First-principles data

formula & symmetry & observed & functional & remark & result \\
\hline
ZrBrCl$_2$ & Amm2, No. 38 & - & r2SCAN+rVV10 & - & computed lowest direct bandgap 0.49 eV \\
ReEu$_2$CaO$_6$ & P2$_1$/c, No. 14 & - & HSE06 & - & computed lowest direct bandgap 0.19 eV \\
C$_6$H$_{26}$N$_4$O$_{10}$S$_2$ & P$\bar{1}$, No. 2 & - & HSE06 & - & computed lowest direct bandgap 7.51 eV; computed band gap in the presence of spin-orbit coupling 7.46 eV \\
CdRb$_2$Cl$_2$F$_2$ & I4/mmm, No. 139 & - & HSE06 & - & computed lowest direct bandgap 5.62 eV; computed band gap in the presence of spin-orbit coupling 5.39 eV \\
Dy2ZrS5 & Pnma & - & r2SCAN & 4f levels left out & computed lowest direct bandgap 1.53 eV \\
RuHg$_2$KCl$_8$ & P$\bar{1}$, No. 2 & - & HSE06 & - & computed lowest direct bandgap 2.26 eV \\
hexagonal MnDyO$_3$ & P6$_3$cm, No. 185 & - & r2SCAN+U & 4f levels left out & computed lowest direct bandgap 1.31 eV \\
MnBaPF & P4/nmm, No. 129 & - & HSE06 & - & computed lowest direct bandgap 1.92 eV \\
LiInC$_2$O$_6$ & R$\bar{3}$, No. 148 & - & HSE06 & - & computed lowest direct bandgap 6.24 eV; computed band gap in the presence of spin-orbit coupling 5.41 eV \\
Ca$_4$Se$_3$Cl$_2$ & C2/m, No. 12 & - & HSE06 & - & computed lowest direct bandgap 4.03 eV; computed band gap in the presence of spin-orbit coupling 3.57 eV \\
C6H6Au2N4Sn & C2/c & - & HSE06 & - & computed lowest direct bandgap 2.80 eV; computed band gap in the presence of spin-orbit coupling 2.61 eV; computed min. direct gap (incl. SOC) 2.62 eV \\
Ra2YReO6 & Fm-3m & - & HSE06 & - & computed lowest direct bandgap 0.78 eV \\
WO$_2$Cl$_2$ & Pmc2$_1$, No. 26 & WO2Cl2 (Cc): band gap = 2.8 eV (UV-vis diffuse reflectance) & HSE06 & - & computed lowest direct bandgap 3.27 eV; computed band gap in the presence of spin-orbit coupling 3.15 eV; computed min. direct gap (incl. SOC) 3.19 eV \\
GaNiZrLi & F$\bar{4}$3m, No. 216 & - & HSE06 & - & computed lowest direct bandgap 1.53 eV; computed band gap in the presence of spin-orbit coupling 1.10 eV \\
PbWO4I & C2/m & - & HSE06 & - & computed lowest direct bandgap 2.28 eV; computed band gap in the presence of spin-orbit coupling 1.93 eV; computed min. direct gap (incl. SOC) 2.07 eV \\
Cs2Ni3Te4 & Fmmm & - & HSE06 & - & computed lowest direct bandgap 1.71 eV; computed band gap in the presence of spin-orbit coupling 1.36 eV; computed min. direct gap (incl. SOC) 1.68 eV \\
C$_7$H$_{11}$O$_{15}$S$_2$Sc$_3$ & P$\bar{1}$, No. 2 & - & HSE06 & - & computed lowest direct bandgap 4.76 eV; computed band gap in the presence of spin-orbit coupling 4.71 eV \\
Tm$_2$DyNa$_3$Te$_6$ & C2/m, No. 12 & - & r2SCAN+rVV10 & 4f levels left out & computed lowest direct bandgap 2.14 eV; computed band gap in the presence of spin-orbit coupling 1.17 eV; computed min. direct gap (incl. SOC) 2.00 eV \\
AgCrF6 & P-1 & - & HSE06 & - & computed lowest direct bandgap 2.57 eV \\
CuInZrTe3 & Cmcm & - & HSE06 & - & computed lowest direct bandgap 0.11 eV; computed band gap in the presence of spin-orbit coupling 0.00 eV \\
C$_7$H$_8$CuN$_4$S$_2$ & P$\bar{1}$, No. 2 & - & HSE06 & - & computed lowest direct bandgap 2.29 eV \\
ScCdNaF$_6$ & P4$_2$nm, No. 102 & - & HSE06 & - & computed lowest direct bandgap 7.62 eV; computed band gap in the presence of spin-orbit coupling 7.50 eV \\
CsMgRuCl6 & P312 & - & HSE06 & - & computed lowest direct bandgap 2.18 eV \\
α-Bi$_2$Mg$_3$ & P$\bar{3}$m1, No. 164 & Bi2Mg3 (amorphous): band gap = 0.15 eV (film) & HSE06 & - & computed lowest direct bandgap 0.37 eV; computed band gap in the presence of spin-orbit coupling 0.00 eV \\
Pu$_3$KCs$_4$O$_{12}$ & Immm, No. 71 & - & HSE06 & - & computed lowest direct bandgap 2.21 eV \\
Ag$_2$RbIBr$_6$ & P1, No. 1 & - & r2SCAN+rVV10 & - & computed lowest direct bandgap 1.00 eV; computed band gap in the presence of spin-orbit coupling 0.97 eV \\
Ba$_3$NSe & C2/c, No. 15 & - & HSE06 & - & computed lowest direct bandgap 0.13 eV; computed band gap in the presence of spin-orbit coupling 0.10 eV; computed min. direct gap (incl. SOC) 0.12 eV \\
Ga$_5$As$_2$PS$_3$ & Pmm2, No. 25 & - & GW (G0W0 from r2SCAN) & - & computed lowest direct bandgap 2.30 eV; quasiparticle weight at the valence band maximum 0.78; QP weight at the CBM 0.79; computed band gap in the presence of spin-orbit coupling 2.29 eV; computed min. direct gap (incl. SOC) 2.29 eV \\
Fe3Sb4O6F6 & R3m & - & HSE06 & - & computed lowest direct bandgap 1.84 eV; computed band gap in the presence of spin-orbit coupling 1.80 eV \\
Mg$_2$CuLiO$_4$ & C2/c, No. 15 & - & HSE06 & - & computed lowest direct bandgap 2.07 eV; computed band gap in the presence of spin-orbit coupling 1.99 eV \\
o-Cu$_5$CsS$_3$ & - & band gap = 1.41 eV (UV-vis diffuse reflectance) & HSE06 & - & computed lowest direct bandgap 1.26 eV; computed band gap in the presence of spin-orbit coupling 1.24 eV \\
TiMnSr$_2$O$_6$ & P4/mmm, No. 123 & - & HSE06 & - & computed lowest direct bandgap 1.72 eV \\